1. Cd$_{2}$ScGe (P4/mmm): DFT (LDA) incompressibility 86 GPa
2. KClF$_{2}$ (C2/m): DFT-PBEsol conduction-band effective mass 1.41 mₑ
3. PtRh (P-6m2): optB88-vdW calculated bandgap energy 0.00 eV
4. In2GaP2As (I-4m2), -1.5% biaxial strain in the (001) plane: PET-MAD-S 1.6+D3(BJ) (machine-learned potential) atomic volume 23.9 Å3/atom
5. Ge$_{3}$C (Imm2): GFN1-xTB (tight binding) theoretical Vickers hardness (H$_{v}$, empirical model) 7.558 GPa, polycrystalline longitudinal elastic wave velocity v$_{l}$ 5.606 km/s, polycrystalline transverse sound velocity 3.089 km/s, Debye characteristic temperature from elastic data 389.7 K
6. Hf$_{3}$Ru$_{2}$Pd (P4/mmm): optB88-vdW electronic density of states near the Fermi level (within about 0.2 eV) 0.604 states/eV per atom
7. ScSi$_{2}$TaO$_{8}$ (I$\bar{4}$m2): LAK calculated smallest valence-to-conduction band gap at the same k-point 4.565 eV
8. TiPdGe (F$\bar{4}$3m): vdW-DF2 (remark: without LO-TO splitting) maximum zone-center phonon frequency (no LO-TO splitting) 207 cm^-1
9. Rb$_{2}$PdF$_{2}$I$_{2}$ (Pmm2): evGW@r2SCAN calculated bandgap energy 3.84 eV
10. Y4Au3Li (P4/mmm): DFT-PBEsol lowest Γ-point phonon frequency excluding acoustic modes (imaginary reported as negative) 39.04 cm^-1
11. MoO$_{2}$ (P4$_{2}$/mnm), on the lattice of VO2: DFT-r2SCAN (remark: without LO-TO splitting) maximum zone-center phonon frequency (no LO-TO splitting) 900 cm^-1; vs measured: MoO2 (monoclinic, P21/c): highest zone-centre phonon 740 cm⁻¹ (film, Raman spectroscopy)
12. Sn$_{3}$Si$_{2}$ (Imm2), -1% uniaxial strain along [010]: DFT (LDA) electronic density of states near the Fermi level (within about 0.2 eV) 0.077 states/eV per atom